Computed values

[rev-vdW-DF2] fluorite-type ScH2 (space group Fm-3m): formation energy from the elements = -0.73 eV/atom [measured: formation enthalpy = -201 kJ/mol]
[HSE06@PBE] SiSe2 (space group Ibam), -0.75% biaxial strain in the (100) plane: computed band gap = 2.35 eV [measured: unstrained SiSe2 (phase not stated): band gap = 2.4 eV]
[LDA] Al2NP (space group P-6m2): cell volume per atom = 19.1 A^3/atom
[GGA-PBEsol] ordered InAs0.5Sb0.5 (space group P3m1, #156) (remark: without LO-TO splitting): highest Γ-point phonon frequency = 202 cm⁻¹
[GGA-PBE] Rh (space group Fm-3m) (remark: doubtful): cell volume per atom = 14.0 A^3/atom [measured: volume = 13.75 Å³/atom (diffraction)]
[GGA-PBEsol] O5SbTa (space group Pm, #6), -3% (001) biaxial strain: lowest zone-centre optic mode frequency (negative when imaginary) = 87.91 cm⁻¹, relative permittivity εr (electronic contribution, averaged over directions) = 4.542, polarization-averaged long-wavelength refractive index = 2.131
[GGA-PBEsol] Cr3P2Ru3 (space group Pm, #6), constrained to the Mo3Ru3P2 lattice (remark: doubtful): mean nearest-neighbour distance = 2.402 Å, average distance from the Cr site to its first coordination shell = 2.731 Å
[GGA-PBE] MoNbO5 (space group Amm2, #38), -1.5% (001) biaxial strain (remark: doubtful): maximum site-projected spin moment = 0.201 Bohr magnetons
[r²SCAN] TaNbP2 (space group Pmc21): density of states within about 0.2 eV of the Fermi energy = 0.368 states/eV per atom
[r²SCAN] WVS4, sheet, +1.6% biaxial strain in its plane: density of states within about 0.2 eV of the Fermi energy = 0.420 states/eV per atom, strain-induced change in total energy = 7.605 meV atom⁻¹, mean in-plane 2D stress (positive = tensile) = 2.483 N/m
[GGA-PBEsol] Rb2CuCl4 (space group Cmce), +1% biaxial strain in the (001) plane: net magnetic moment μ = 0.13 Bohr magnetons per atom
[GGA-PBEsol] Al2LaO6Y (space group P2_1/c, #14): direction-averaged hole mass mh (harmonic mean) = 1.520 mₑ